compound, symmetry, lab value, method, volume [Å³/atom]
YAB (yttrium aluminium borate), -, volume 9.03 Å³/atom (diffraction), GGA-PBEsol, 9.0
V2AlC MAX phase, P63/mmc, -, OFR2, 11.8
CdI2-type zirconium(IV) selenide, -, -, GGA-PBEsol, 24.6
zirconium(III) chloride (ZrCl3), P63/mcm, ZrCl3 (C2/m): volume 40.84 Å³/atom (diffraction), GGA-PBE, 34.7
body-centered cubic trisilver phosphate, -, volume 13.68 Å³/atom (diffraction), r²SCAN, 13.6
BaLa2In2S7, Pbam, -, SCAN, 24.8
α-bismuth orthotantalate, -, volume 13.72 Å³/atom (diffraction), BLYP, 14.9
sigma-Ta2Al, P42/mnm, -, r²SCAN, 17.0